First-principles data

formula	symmetry	system	functional	remark	result	lab value
orthorhombic HfZr4In	Cmmm	-	r2SCAN	-	crystallographic density Dx 8.063 g/cc; average nearest-neighbour interatomic distance 3.136 angstrom; lattice constant a 4.458 angstrom; cell parameter along the b axis 13.78 angstrom; lattice constant c 4.412 angstrom; mean bond length between the Hf site and its 12 nearest neighbours 3.163 angstrom	-
W3MoS8	Imm2	-3% biaxial strain in the (010) plane	rev-vdW-DF2	doubtful	CBM effective mass 0.47 m_e	-
NiAs-type TiTe	P63/mmc	-	OFR2	-	volume per atom 20.8 Å^3/atom	volume 20.34 Å³/atom (diffraction)
YPd	Cmcm	-	MACE-MPA-0 (machine-learned potential)	-	volume per atom 22.9 Å^3/atom	-
tetragonal Ag4InSn2Sb	I4/mmm	-	PBEsol	-	lattice constant a 5.677 angstrom; lattice constant c 11.33 angstrom; crystallographic density Dx 8.234 g/cc; average nearest-neighbour interatomic distance 2.817 angstrom	-
γ-silicon nitride	Fd-3m	+3% biaxial strain in the (111) plane	HSE06	-	calculated min. direct gap 3.995 eV; median of the energy distribution of optical transitions 11.59 eV; total energy per atom referenced to zero strain 37.49 meV atom⁻¹; average in-plane stress (tensile positive) 23.33 GPa	unstrained Si3N4 (Fd-3m): band gap 4.85 eV (powder, soft X-ray emission and absorption)
orthorhombic C2N2O	Cmce	-	HSE06+D3	-	calculated Eg 6.54 eV	-
PbFCl-type yttrium fluorosulfide	-	-	r2SCAN	-	volume per atom 16.2 Å^3/atom	YSF (P63/mmc): volume 19.75 Å³/atom (diffraction)
Cs2BaSrTe2F2	P4mm	at 3 GPa	PET-OMAD-S (machine-learned potential)	-	volume per atom 28.8 Å^3/atom	-
antiperovskite Ca3SnO	Pm-3m	-1.5% uniaxial strain along [111]	PBEsol	-	total energy per atom referenced to zero strain 2.042 meV atom⁻¹; uniaxial stress (tension positive) -1.933 GPa	-
cubic niobium trialuminide	Pm-3m	-	WC	-	calculated Eg 0.00 eV	NbAl3 (tI8 (Al3Ti type), I4/mmm): band gap 0 eV (a metal, no gap)
monoclinic Ag2SnSbTe4	P2/m	-	PBEsol	-	mean density of states in a window of roughly ±0.2 eV centred on EF 0.269 states/eV per atom	-
In4GaN4As	I-4m2	-	SCAN	-	volume per atom 16.7 Å^3/atom	-
rhombohedral Ba2SBr2	R-3m	-	evGW0@r2SCAN	-	calculated min. direct gap 5.611 eV	-
orthorhombic La2YMn4Sn4	Immm	-	HSE06	not the ground state	mean density of states in a window of roughly ±0.4 eV centred on EF 0.493 states/eV per atom; spin polarisation of the electronic states near the Fermi level -66.13 %; maximum spin magnetic moment on a single atom 4.095 Bohr magnetons	-
hexagonal Hf3Ni3Ge2Si	P-62m	-	BEEF-vdW	-	formation energy per atom -0.71 eV/atom	-
cubic LaMn3O4	Pm-3n	-	HSE06	-	magnetic moment 1.75 μB/atom	-
NaLiZnS2	P3m1	+0.75% biaxial strain in the (0001) plane	rSCAN	-	volume per atom 18.3 Å^3/atom	-
tetragonal GaAl4N5	I-4	+3% uniaxial strain along [110]	r2SCAN+D4	-	calculated Eg 3.76 eV	-
orthorhombic Ag5Au2SnSb	Imm2	on the lattice of In5Au2SnSb	PBEsol	-	mean density of states in a window of roughly ±0.2 eV centred on EF 0.394 states/eV per atom	-
orthorhombic Zr2PtNiSi4	Cmc21	Cmc21 order with 100% unlike pairs	r2SCAN	-	formation energy per atom -0.50 eV/atom	-
CrB-type yttrium monosilicide	-	-	SevenNet-0 (machine-learned potential)	-	volume per atom 21.8 Å^3/atom	-
NaSbSe2	C2/c	-	HSE06	-	calculated min. direct gap 1.282 eV	NaSbSe2 (Fm-3m): band gap 1.3 eV (298 K, approximate)
rutile vanadium dioxide	-	+1.5% shear strain between [110] and [001]	PBEsol+U	-	magnetic moment 0.33 μB/atom	-
monoclinic ScIn2AlGaN5	Cm	-	PET-OMat-S (machine-learned potential)	-	formation energy per atom -0.66 eV/atom	-
K2GeCl6	I4/m	-	PBEsol+D3	doubtful	elastic modulus C33 31.89 GPa; elastic modulus C44 14.68 GPa; ν_VRH 0.281; longitudinal sound velocity vl (polycrystalline) 3.712 km s⁻¹; isotropic aggregate VS 2.048 km s⁻¹; θD^el 232.5 K	-
InAlCl6	C2	+1.5% uniaxial strain along [100]	rev-vdW-DF2	-	calculated Eg 3.49 eV	-
2H-tungsten ditelluride	P63/mmc	at 1 GPa	r2SCAN+rVV10	doubtful: two programs disagree under rev-vdW-DF2	harmonic mean of the directional hole effective masses 1.131 m_e	-
cubic niobium diselenide	Pa-3	-	r2SCAN+D3(BJ)	-	bulk modulus K 109 GPa	NbSe2 (P63/mmc): bulk modulus 41 GPa
C6H4BCl3N2Se	C2/m	at 6 GPa	r2SCAN+rVV10	-	harmonic mean of the directional hole effective masses 1.346 m_e	-
tetragonal KAlSiO4	I-4	-	r2SCAN	-	calculated Eg 5.33 eV	-
trigonal NaLiNb2Te4	P-3m1	-	r2SCAN	-	CBM effective mass 0.53 m_e	-